Simulation summary

Task: estimate the GW (G₀W₀@LDA) result for HfSiO4 in F-43m (+1% biaxial strain in the (001) plane).
Answer: calculated E_gap 7.26 eV
When unstrained HfSiO4 (amorphous) is measured, the band gap is 6.0 eV.

Q: What does DFT-PBE give for t-HfO2 (-1% uniaxial strain along [001])?
A: The calculated E_gap is 4.60 eV.
Measurements on unstrained HfO2 (monoclinic, P21/c) find a band gap of 6.0 eV (approximate).

Q: What does r2SCAN+D3(BJ) give for ordered MoS1.5Se0.5 in Imm2?
A: The calculated E_gap is 0.84 eV.
When MoS1.5Se0.5 (alloy, P63/mmc) is measured, the optical gap is 1.79 eV (1 layer, photoluminescence).

Q: What does HSE06@PBE give for an isolated sheet of Sb2OTe2 (-0.75% biaxial strain in its plane)?
A: The calculated E_gap is 1.44 eV.

Task: estimate the DFT-PBE result for Cs2TlBiBr6 in Fm-3m.
Answer: calculated E_gap 1.69 eV

Q: What does hybrid DFT (HSE06) give for WS3 in P4/ncc (at 6 GPa)?
A: The calculated E_gap is 0.00 eV.

Q: What does DFT-PBEsol give for Ti2NbN3 in Pmmm?
A: The calculated E_gap is 0.00 eV.

Task: estimate the WC result for CoPd3 in P63/mmc (at 4 GPa).
Answer: calculated E_gap 0.00 eV

Task: estimate the HSEsol result for TiO2 in Fd-3m.
Answer: calculated E_gap 4.85 eV
Experiment gives TiO2 (phase not stated) a band gap of 3.12 eV (300 K).

Q: What does hybrid DFT (HSE06) give for ordered Sc0.5Ga0.5N in P3m1?
A: The calculated E_gap is 3.48 eV.

Q: What does DFT (r2SCAN) give for Hf3CN2 in C2/m (-3% biaxial strain in the (001) plane, other dimensions held)?
A: The calculated E_gap is 0.00 eV.

Q: What does DFT (LDA) give for WMoS3Te in Imm2 (-0.75% biaxial strain in the (010) plane)?
A: The calculated E_gap is 0.19 eV.